DFT results

PET-OMat-S (machine-learned potential) gives Fe2WMoO8 [P2] a lowest zone-center optical phonon frequency (negative if imaginary) of 104.1 1/cm.
DFT-LDA gives TaNbCN [P-6m2] ((0001) plane strained biaxially by +2%) a D(E) averaged from about 0.2 eV below to about 0.2 eV above EF of 0.513 states/eV per atom.
DFT-LDA gives PbSiCSn [R3m] a volume of 20 Å³/atom.
HSE06@PBE predicts that InAlO3 [Imma] ((010) plane strained biaxially by +1%) has a computed minimum vertical band gap of 3.169 eV.
Stillinger-Weber (force field) gives hexagonal CdSe a volume of 28 Å³/atom. In the lab, CdSe (P63mc) shows a volume of 28.05 Å³/atom (diffraction).
GGA-PBE predicts that Cd3Pb5O8 [Imm2] (remark: doubtful: it includes the strain energy of another functional's geometry) has an enthalpy of formation of -0.9 eV atom⁻¹.
RPBE gives KScO2 [R-3m] a computed minimum vertical band gap of 4.151 eV.
MACE-MPA-0 (machine-learned potential) predicts that La4Zr3O12 [R-3] ((0001) plane strained biaxially by -0.5%) has a strain energy Es of 0.676 meV atom⁻¹ and an average of the two in-plane principal stresses (tension taken as positive) of -1.533 GPa.
Stillinger-Weber (force field) gives Zn2SeTe [P3m1] an isotropic shear modulus μ (Hill approximation) of 32.72 GPa, a polycrystalline Young's modulus (Hill) of 86.14 GPa, a second-order elastic constant C11 of 132.3 GPa, a second-order elastic constant C12 of 63.29 GPa, a second-order elastic constant C13 of 49.15 GPa and a second-order elastic constant C33 of 118.8 GPa.
MACE-MPA-0 (machine-learned potential) gives Li2TaVN4 [C2/m] (remark: without LO-TO splitting) a highest phonon wavenumber at q = 0 (without LO–TO splitting) of 633 1/cm.
MACE-MPA-0 (machine-learned potential) predicts that MnFePtNi9 [P3m1] ((0001) plane strained biaxially by -1.6%) has a volume of 11 Å³/atom.
PET-OMat-S+D3(BJ) (machine-learned potential) gives Al4TeSe2S [P3m1] a volume of 25 Å³/atom.
GGA-PBE gives orthorhombic BaTiO3 (under an applied pressure of 4 GPa) a volume of 13 Å³/atom. When BaTiO3 (Amm2) at ambient pressure is measured, the volume is 12.85 Å³/atom (diffraction).
HSE06@PBE gives BAl5N5P [P3m1] (under uniaxial strain of +0.8% in the [0001] direction) a computed minimum vertical band gap of 2.355 eV.
RPBE predicts that Ti3MoSe4Te4 [P3m1] has a D(E) averaged from about 0.4 eV below to about 0.4 eV above EF of 0.532 states/eV per atom.
PBEsol0 gives Cu8O3S [P-42m] a computed minimum vertical band gap of 2.726 eV.